First-principles data

## I (I4/mmm, tetragonal), at 6 GPa
GW (G0W0 from PBEsol) results
DOS within ~0.2 eV of EF: 0.423 states/eV per atom
mean Fermi velocity ⟨vF⟩: 14.07 10⁵ m/s

## Mg2Ca6N (Fm-3m, cubic)
BEEF-vdW results
calculated band-gap energy: 0.00 eV

## Sn2TeSe (P-6m2, hexagonal)
DFT (PBEsol) results
DOS within ~0.2 eV of EF: 0.214 states/eV per atom
mean Fermi velocity ⟨vF⟩: 6.362 10⁵ m/s

## ZnCd4SeTe4 (I-4m2, tetragonal)
AM05 results
heat of formation: -0.32 eV/atom

## TaLaSr2O6 (C2/m, monoclinic), -3% equibiaxial strain in (001)
hybrid DFT (HSE06) results
calculated band-gap energy: 4.99 eV

## Zn2Hg4MgS7 (Imm2, orthorhombic)
DFT (PBEsol) results
hole conductivity effective mass (directional harmonic mean): 0.161 m_e

## ZnCo3Ti2 (P-3m1, trigonal)
SevenNet-0 (machine-learned potential) results
remark: without LO-TO splitting
highest-frequency Γ mode without LO–TO splitting: 234 cm-1

## trigonal Se (P3_121, trigonal), under uniaxial strain of +4.5% in the [11-20] direction
rev-vdW-DF2 results
remark: without LO-TO splitting
highest-frequency Γ mode without LO–TO splitting: 201 cm-1
experimental value: unstrained Se (trigonal, P3121): highest zone-centre phonon = 233 cm⁻¹ (vibrational spectroscopy)

## Co3FeV2 (C2, monoclinic)
PET-OMat-S (machine-learned potential) results
Hill shear modulus: 61.71 GPa
E_Hill: 165.7 GPa
Poisson's ratio (Hill): 0.343
polycrystalline longitudinal sound velocity: 5.658 km/s
transverse sound velocity vt of the polycrystalline aggregate: 2.769 km/s
Debye temperature ΘD from the average sound velocity: 410.2 K

## Nb2Li2SeTe3 (P3m1, trigonal), at 4 GPa
DFT (PBEsol) results
Hill shear modulus: 48.61 GPa
E_Hill: 120.9 GPa
single-crystal elastic constant C11: 150.8 GPa
single-crystal elastic constant C12: 43.36 GPa
single-crystal elastic constant C13: 53.26 GPa

## Mo2ZrS8 (P-3m1, trigonal)
mTASK results
calculated band-gap energy: 1.00 eV

## GaNi2S3 (Cm, monoclinic), Cm-type ordering
DFT (r2SCAN) results
heat of formation: -0.59 eV/atom

## AuPd3Fe2 (P4/mmm, tetragonal), nonmagnetic calculation
DFT (r2SCAN) results
DOS within ~0.4 eV of EF: 1.723 states/eV per atom

## AlS (Pnnm, orthorhombic)
DFT (r2SCAN) results
average electron effective mass: 1.28 m_e

## BiCd4Ag4 (I4/mmm, tetragonal)
DFT (r2SCAN) results
calculated band-gap energy: 0.00 eV

## C6H6Cl6FeO9Ru2 (P-1, triclinic), at 0.5 GPa
DFT (r2SCAN) results
max. atomic spin moment ms: 3.499 μ_B